First-principles data

PBE gives a neutral Ru vacancy (VRu) (site 2 of 2) in ordered W0.5Mo0.5Ru3 in P-6m2 (24 atoms per supercell, pure elements as reference) (remark: doubtful: it includes the strain energy of another functional's geometry) a ΔEf of 2.4 eV.
r2SCAN+D3(BJ) gives CsBe2BO3F2 in R32 a computed largest gap near EF of 6.673 eV and a computed highest occupied to lowest unoccupied eigenvalue gap of 6.673 eV. In experiments on it, the optical gap is 8.23 eV (UV absorption edge).
PBEsol gives a C substitutional on N (CN) (next to 4 In, 1 Sc and 1 Y) in ordered YSc0.5In0.5N2 in P4mm (1 in every 16 substituted) a unit cell dimension a of 3.341 Å, a cell length c of 9.510 Å, a ⟨d⟩ from the doped site to its 6 NNs of 2.344 Å and a volume change per atom of 0.659 %.
LDA predicts that magnesium cadmium zinc oxide (Mg2CdZn3O6) in C2 (remark: doubtful: it includes the strain energy of another functional's geometry) has a ΔH_mix relative to MgZnO2 (P-4m2) and CdZnO2 (P-4m2) of 2.466 meV atom⁻¹.
PBEsol gives a neutral Ge vacancy (VGe) in ordered SrNiSi0.5Ge0.5 in Pmm2 (24 atoms per supercell, pure elements as reference) a ΔEf of 2.1 eV.
SevenNet-l3i5 (machine-learned potential) predicts that the (100) ordered Mg0.6Zn0.4O surface in C2/m (d_slab = 17.3 Å) has a surface formation energy of 2.1 J m-2.
PBEsol+D3 gives Sn3S2Se4 in Cm (remark: doubtful: it includes the strain energy of another functional's geometry) an E_f of -0.4 eV atom⁻¹.
PW91 gives a neutral Si vacancy (VSi) (next to 4 Co and 6 Si) in palladium cobalt silicide (PdCo3Si8) in Cmmm (24 atoms per supercell) a density of states within about 0.4 eV of the Fermi energy of 0.374 states/eV per atom.